When the (110) facet of antifluorite lithium selenide [Fm-3m] (8.5 Å thick film) is calculated with GGA-PBE, the calculated smallest direct gap is 3.160 eV.
We ran MS2 on Sc3AlIn2N6 [Cm] and found that its calculated band gap is 1.67 eV.
We ran HSE on the (010) surface of AgCuS [Cmcm] (13.5 Å film) and found that its ionization potential is 5.48 eV.
When a neutral germanium antisite on the silicon site (GeSi) in SnGeSi2O8 [Cmmm] (24-site supercell, all Δμ = 0 relative to the elemental phases) is calculated with PBE+D3(BJ), the formation energy is 3.14 eV.
We ran DFT-LDA on Cd4S3O [Pm-3m] (remark: doubtful) and found that its density of states within about 0.4 eV of the Fermi level is 0.076 states/eV per atom.
We ran PET-MAD-S 1.6 (machine-learned potential) on Zn2Cd2Se2STe [Pmm2] and found that its volume is 26.2 Å³/atom.
We ran r2SCAN+D3(BJ)-ATM on Hf3Zr2S9Se [Cm] and found that its hole mass (harmonic mean over directions) is 0.746 m_e.
When Sc3RuC4 [Immm] is calculated with r2SCAN+D3(BJ)-ATM (remark: doubtful: it includes the strain energy of another functional's geometry), the formation energy is -0.67 eV/atom.
When a neutral B vacancy in BN [Fmm2] (24-atom cell, N-rich) is calculated with rev-vdW-DF2, the formation energy is 7.26 eV.
We ran HSE06@PBE on the (110) facet of sphalerite (zinc sulphide) (17.1 Å thick film) and found that its calculated band gap is 3.53 eV. In experiments on bulk ZnS (zinc blende, F-43m), the band gap is 3.68 eV (direct, bulk).
When a gallium-on-germanium substitution (GaGe) in Pt2GeSi [Pmn21] (12.5% Ga-doped) is calculated with r²SCAN, the lattice constant a is 3.619 Å, the lattice constant b is 5.742 Å, the lattice constant c is 6.049 Å, the mean distance from the doped site to its 8 nearest neighbours is 2.686 Å and the change in volume per atom is -0.284 %.
When the (11-20) facet of h-magnesia (8.8 Å thick film) is calculated with r2SCAN+D3(BJ), the calculated smallest direct gap is 3.596 eV. Experimentally, bulk MgO (magnesia, Fm-3m) has a band gap of 7.8 eV.
When a neutral missing carbon atom (VC) in Zr4Al2CO [P-3m1] (32-site supercell, all Δμ = 0 relative to the elemental phases) is calculated with GGA-PBEsol, the formation energy is 2.97 eV.
We ran PET-OMat-S (machine-learned potential) on Hf3Zr2TiN6 [P2/m] and found that its bulk modulus is 243 GPa.
We ran r2SCAN+rVV10 on a bismuth-on-tungsten substitution (BiW) in TiW2CN2 [P-6m2] (1 in every 8 substituted) and found that its density of states within about 0.4 eV of the Fermi level is 0.317 states/eV per atom.
We ran GGA-PBE on the (001) facet of PdSi (palladium monosilicide) [P4/nmm] (5.0 Å thick film) (remark: doubtful) and found that its density of states within about 0.2 eV of the Fermi level is 0.280 states/eV per atom.
We ran RPBE+D3 on a neutral carbon antisite on the germanium site (CGe) in a sheet of GeC (germanium carbide) (supercell size: 32 atoms) and found that its electron affinity is 3.07 eV.
When the (001) facet of Nb2Mo3 [C2/m] (13.7 Å thick film) is calculated with r²SCAN, the density of states within about 0.2 eV of the Fermi level is 0.737 states/eV per atom.
When a sheet of 1T-TiSe2 [P-3m1] (4 layers) is calculated with PBE+D3(BJ), the work function is 5.34 eV.
We ran GGA-PBEsol on the (11-20) facet of NiPt [R-3m] (9.4 Å thick film) and found that its mean distance to the nearest neighbour is 2.527 Å, its distance between the film's outermost nuclei is 7.898 Å and its shortest distance between two atoms is 2.454 Å.
When AgY [Pm-3m] is calculated with GGA-PBEsol, the volume is 23.0 Å³/atom. Measurements on AgY (Pm-3m) find a volume of 23.70 Å³/atom (diffraction).
We ran HSE06@PBE on a neutral missing selenium atom (VSe) (next to 4 Cd) in CdZnSe2 [P3m1] (supercell size: 32 atoms) and found that its calculated widest gap near the Fermi level is 1.973 eV and its calculated gap between filled and empty levels is 1.973 eV. When undoped CdZnSe2 (alloy, F-43m) is measured, the band gap is 2.1 eV (experimental value quoted from Adachi's 2009 compilation).
We ran GGA-PBEsol on a neutral calcium self-interstitial (Ca(i)) in Sr4CaCl10 [Immm] (30-site supercell, all Δμ = 0 relative to the elemental phases) and found that its formation energy is 1.99 eV.
We ran GGA-PBEsol on H4Pb2CuO4BrCl [P4mm] (remark: doubtful: the gap is so narrow that the bands may be crossed or inverted) and found that its calculated band gap is 0.03 eV.